Simulation summary

[GW (G₀W₀@PBE)] In2O3 [P-3m1]: calculated Eg^dir = 0.927 eV [experimental value: In2O3 (cubic, Ia-3): band gap = 2.8 eV]
[DFT (PBEsol)] ordered Sn₀.₇₅Si₀.₂₅O₂ [R3̄, No. 148]: calculated Eg^dir = 1.358 eV
[HSE06@PBE] Al1 Ga3 In2 N6 [Cm, No. 8], -1.5% (001) biaxial strain: calculated Eg^dir = 2.170 eV
[GW (G₀W₀@PBE)] LaScO3 [R-3c], at 4 GPa: calculated Eg^dir = 6.147 eV [experimental value: LaScO3 (Pnma) at ambient pressure: band gap = 6.0 eV (onset of optical conductivity)]